Simulation summary

1. ilmenite-type MnGeO3 (R-3), -3.6% uniaxial strain along [0001]: PBEsol volume per atom 10.2 Å3/atom; vs measured: unstrained MnGeO3 (Pbca): volume 12.20 Å³/atom (diffraction)